{"compound": "titanium vanadium boride Ti2VB6", "space_group": "R-3m, rhombohedral", "method": "GGA-PBEsol", "formation energy [eV per atom]": -1.01}
{"compound": "calcium carbide-I", "space_group": "I4/mmm, tetragonal", "system": "+0.5% uniaxial strain along [110]", "method": "PET-OMAD-S (machine-learned potential)", "volume [Å³ per atom]": 15.5, "measured": "unstrained CaC2 (P-1): volume 16.32 Å³/atom (diffraction)"}